SevenNet-l3i5 (machine-learned potential) run on Li₄SrCS [P6̄m2] (remark: without LO-TO splitting) finished: highest-frequency Γ mode without LO–TO splitting = 532 cm-1
DFT (LDA) run on ZrPCl [P3m1], +1.2% biaxial strain in the (0001) plane (remark: without LO-TO splitting) finished: highest-frequency Γ mode without LO–TO splitting = 354 cm-1
DFT (LDA) run on rock-salt stannous selenide (remark: without LO-TO splitting) finished: highest-frequency Γ mode without LO–TO splitting = 50 cm-1
DFT-r2SCAN run on B19 TiPd [Pmma], uniaxial strain ∥ [010]: +4.5% (remark: without LO-TO splitting) finished: highest-frequency Γ mode without LO–TO splitting = 230 cm-1
PET-MAD-S 1.6 (machine-learned potential) run on Ta₃NbO₁₀ [Amm2], under 1.5 GPa (remark: without LO-TO splitting) finished: highest-frequency Γ mode without LO–TO splitting = 1010 cm-1
SevenNet-l3i5 (machine-learned potential) run on C11b Hf₂Cu, (001) biaxial strain, ε = +1.6% (remark: without LO-TO splitting) finished: highest-frequency Γ mode without LO–TO splitting = 148 cm-1
DFT-r2SCAN run on PtAsF, two-dimensional structure, uniaxial strain of +3% in the sheet plane, transverse to the shortest primitive vector (remark: without LO-TO splitting) finished: highest-frequency Γ mode without LO–TO splitting = 344 cm-1
SevenNet-l3i5 (machine-learned potential) run on GeSi₁₁ [P3m1] (remark: without LO-TO splitting) finished: highest-frequency Γ mode without LO–TO splitting = 423 cm-1
PBE+D3(BJ) run on CdI2-type magnesium dibromide, (0001) biaxial strain, ε = -1% (remark: without LO-TO splitting) finished: highest-frequency Γ mode without LO–TO splitting = 311 cm-1
DFT-PBE run on CaF2 [Fm-3m], +2% biaxial strain in the (001) plane (remark: without LO-TO splitting) finished: highest-frequency Γ mode without LO–TO splitting = 312 cm-1 [experimental value: unstrained CaF2 (fluorite, Fm-3m): highest zone-centre phonon = 320 cm⁻¹ (Raman spectroscopy)]
DFT-PBEsol run on TiRuIrAl [P4mm] (remark: without LO-TO splitting) finished: highest-frequency Γ mode without LO–TO splitting = 409 cm-1
Tersoff (force field) run on SiGe [Pmma], +3% biaxial strain in the (010) plane (remark: without LO-TO splitting) finished: highest-frequency Γ mode without LO–TO splitting = 464 cm-1 [experimental value: Si0.5Ge0.5 (diamond-type random alloy, Fd-3m): highest zone-centre phonon = 490 cm⁻¹ (film, 300 K, Raman scattering)]
DFT-PBE run on tin antimonide (SnSb) [P4/mmm], uniaxial strain ∥ [110]: +1.5% (remark: without LO-TO splitting) finished: highest-frequency Γ mode without LO–TO splitting = 105 cm-1
GFN1-xTB (tight binding) run on CaF2-type nickel disilicide (remark: without LO-TO splitting) finished: highest-frequency Γ mode without LO–TO splitting = 185 cm-1
DFT-PBEsol run on rutile GeO2 [P42/mnm], -1% uniaxial strain along [100] (remark: without LO-TO splitting) finished: highest-frequency Γ mode without LO–TO splitting = 821 cm-1 [experimental value: unstrained GeO2 (rutile, P42/mnm): highest zone-centre phonon = 870 cm⁻¹ (single crystal, nonpolarized backscattering Raman)]
PBE+D3(BJ) run on demicheleite-(Cl) (bismuth thiochloride), (001) biaxial strain, ε = +3% (remark: without LO-TO splitting) finished: highest-frequency Γ mode without LO–TO splitting = 289 cm-1
PET-OMAD-S (machine-learned potential) run on Sn₃SeTe₂ [P3̄m1], (0001) biaxial strain, ε = +1.2% (remark: without LO-TO splitting) finished: highest-frequency Γ mode without LO–TO splitting = 134 cm-1
DFT-r2SCAN run on CuAu-I ordered InGaAs₂, (001) biaxial strain, ε = +1.6% (remark: without LO-TO splitting) finished: highest-frequency Γ mode without LO–TO splitting = 238 cm-1
PET-OMat-S+D3(BJ) (machine-learned potential) run on diarsenic triselenide (As₂Se₃) [C2/m], biaxially strained by +2% in the (100) plane, cell otherwise fixed (remark: without LO-TO splitting) finished: highest-frequency Γ mode without LO–TO splitting = 242 cm-1
r2SCAN+D3(BJ)-ATM run on La₄N₂O₃ [Pnnm] (remark: without LO-TO splitting) finished: highest-frequency Γ mode without LO–TO splitting = 590 cm-1
PBE+D3(BJ) run on 1T-stannic selenide (remark: without LO-TO splitting) finished: highest-frequency Γ mode without LO–TO splitting = 240 cm-1
optB88-vdW run on InGa2SbAs2 [P3m1] (remark: without LO-TO splitting) finished: highest-frequency Γ mode without LO–TO splitting = 239 cm-1
SevenNet-l3i5 (machine-learned potential) run on Zr₂TaNb₂N₅ [Imm2] (remark: without LO-TO splitting) finished: highest-frequency Γ mode without LO–TO splitting = 522 cm-1
PET-OMAD-S (machine-learned potential) run on Al₄N₂AsSb [P4̄2m] (remark: without LO-TO splitting) finished: highest-frequency Γ mode without LO–TO splitting = 662 cm-1